DFT results

Hf5BN4 (space group I4/m)
functional: r2SCAN+rVV10+SOC
atomic volume: 12 Å^3/atom

ordered CuGaS0.5Te1.5 (space group C2)
functional: BLYP+U
atomic volume: 28 Å^3/atom

AcInS2 (space group P21/m)
functional: DFT-PBEsol
atomic volume: 25 Å^3/atom

Cu2AlS3 (space group Cm)
functional: DFT-HSE06
atomic volume: 18 Å^3/atom

Ag2Au2Al (space group C2/m)
functional: DFT-PBEsol
atomic volume: 16 Å^3/atom

ordered Ge0.2Sn0.8Se0.2Te0.8 (space group I4mm)
functional: DFT-HSE06
atomic volume: 30 Å^3/atom

CuAgGeS2Te (space group Cm)
functional: DFT-r2SCAN
atomic volume: 23 Å^3/atom

YHfIn2 (space group P4/mmm)
functional: r2SCAN+SOC
atomic volume: 24 Å^3/atom

InGa3As3Sb (space group P3m1)
functional: r2SCAN+SOC
atomic volume: 26 Å^3/atom

Sc2CdGa3 (space group P3m1)
functional: r2SCAN+SOC
atomic volume: 19 Å^3/atom

BaHfBi2 (space group R-3m), +2% (0001) biaxial strain
functional: r2SCAN+SOC
atomic volume: 35 Å^3/atom

MgY3N (space group Pm-3m)
functional: TM
atomic volume: 23 Å^3/atom

MoPd4 (space group R-3m), -1.5% (0001) biaxial strain
functional: MEAM (force field)
atomic volume: 15 Å^3/atom

Y3AuAl3Ge2 (space group P-62m)
functional: PET-MAD-S 1.6 (machine-learned potential)
atomic volume: 20 Å^3/atom

Ag2PbBr4 (space group C2/m)
functional: DFT-r2SCAN
remark: doubtful: it relaxed to a cell whose proportions differ from the given one's by over 8%
atomic volume: 32 Å^3/atom

ScZnAlO4 (space group Imma)
functional: BEEF-vdW
atomic volume: 11 Å^3/atom

half-Heusler TiPtGe (space group F-43m), at 12 GPa
functional: PET-OMat-S (machine-learned potential)
atomic volume: 17 Å^3/atom

Mg2HfRh4In (space group P4/mmm)
functional: PET-OMat-S (machine-learned potential)
atomic volume: 16 Å^3/atom

Bi4PdRh (space group P2/m)
functional: DFT-r2SCAN
atomic volume: 25 Å^3/atom

Ca3Ni2O5 (space group Immm)
functional: DFT-r2SCAN
atomic volume: 12 Å^3/atom

MgTe (space group P42/mnm), at 0.5 GPa
functional: DFT-r2SCAN
atomic volume: 35 Å^3/atom
lab value: MgTe (P63mc) at ambient pressure: volume = 32.42 Å³/atom (diffraction)

ordered LiTa0.5Nb0.5O3 (space group P1)
functional: MACE-MPA-0 (machine-learned potential)
atomic volume: 13 Å^3/atom

In2SiSTe2 (space group P3m1)
functional: SOGGA11
remark: doubtful: it relaxed to a cell whose proportions differ from the given one's by over 8%
atomic volume: 25 Å^3/atom

BaPt2As (space group I-42d)
functional: optB88-vdW
atomic volume: 28 Å^3/atom